{"compound": "orthorhombic Pb3SSeTe", "space_group": "Imm2", "method": "PET-OMat-S (machine-learned potential)", "formation energy [eV/atom]": -0.49}
{"compound": "tetragonal RbHg4As3", "space_group": "P4/mmm", "method": "PET-OMat-S (machine-learned potential)", "remark": "doubtful: it relaxed to a cell whose proportions differ from the given one's by over 8%; without LO-TO splitting", "highest zone-center phonon frequency [cm-1]": 175}
{"compound": "cubic Laves phase Au2Na", "method": "PBEsol", "volume [Å³/atom]": 19.8, "observed": "volume 20.16 Å³/atom (diffraction)"}
{"compound": "Ru2CoNiGe4", "space_group": "R-3m", "method": "PBE", "remark": "doubtful: it includes the strain energy of another functional's geometry", "formation energy [eV/atom]": 0.02}
{"compound": "orthorhombic SnGeSi4", "space_group": "C222", "method": "PBEsol", "volume [Å³/atom]": 22.6}
{"compound": "orthorhombic AuHgPb8", "space_group": "C222", "method": "PBE", "remark": "doubtful", "density of states at the Fermi level [states/eV per atom]": 0.437}
{"compound": "ZrMoN2", "space_group": "P-3m1", "system": "+1% uniaxial strain along [0001]", "method": "PBEsol", "density of states within about 0.2 eV of the Fermi level [states/eV per atom]": 0.297, "energy relative to the unstrained cell [meV/atom]": 2.046, "uniaxial stress, positive in tension [GPa]": 6.162}
{"compound": "zinc-blende SiGe", "space_group": "F-43m", "method": "PBEsol", "formation energy [eV/atom]": 0.02}